{"formula": "A15 Zr3Au", "sg": "Pm-3n", "measured": "volume = 20.64 Å³/atom (diffraction)", "xc": "PET-OMat-S (machine-learned potential)", "V/N [Å^3/atom]": 21.2}
{"formula": "Zr4SnSe10", "sg": "#12", "xc": "rev-vdW-DF2", "V/N [Å^3/atom]": 25.5}
{"formula": "MgCd3S4", "sg": "#121", "xc": "DFT-PBEsol", "V/N [Å^3/atom]": 24.1}
{"formula": "RhRu5", "sg": "#65", "xc": "DFT-PBEsol", "V/N [Å^3/atom]": 13.4}
{"formula": "In5AlN4P2", "sg": "#156", "xc": "DFT-r2SCAN", "V/N [Å^3/atom]": 17.7}
{"formula": "La2Te2HF", "sg": "#187", "xc": "BLYP", "V/N [Å^3/atom]": 25.4}
{"formula": "Ta2W3Ti2", "sg": "R-3m", "xc": "SCAN", "V/N [Å^3/atom]": 16.1}
{"formula": "beta-acetonitrile (C2H3N)", "sg": "Cmc21", "measured": "volume = 10.74 Å³/atom (206 K, diffraction)", "xc": "PET-OMat-S+D3(BJ) (machine-learned potential)", "V/N [Å^3/atom]": 9.7}